DFT results

1. CsBrF2 (No. 166): DD-r2SCANH theoretical smallest direct gap 7.881 eV
2. CS2 (No. 60): GW (G0W0@HSE06) theoretical smallest direct gap 6.273 eV
3. delafossite ScCuO2 (R-3m), +3% biaxial strain in the (11-20) plane: HSE06 theoretical smallest direct gap 3.736 eV, energy relative to the unstrained cell 22.44 meV/atom, mean in-plane stress, positive in tension 9.302 GPa; vs experimental value: unstrained ScCuO2 (3-layer polytype, R-3m): optical gap = 3.88 eV (powder, UV-vis absorption spectra)
4. tetragonal BaTiO3 (P4mm), +2.4% uniaxial strain along [110]: HSE06 theoretical smallest direct gap 3.301 eV; vs experimental value: unstrained BaTiO3 (tetragonal, P4mm): smallest direct gap = 3.13 eV (single crystal, 298 K, from k^2 extrapolation, optical absorption edge)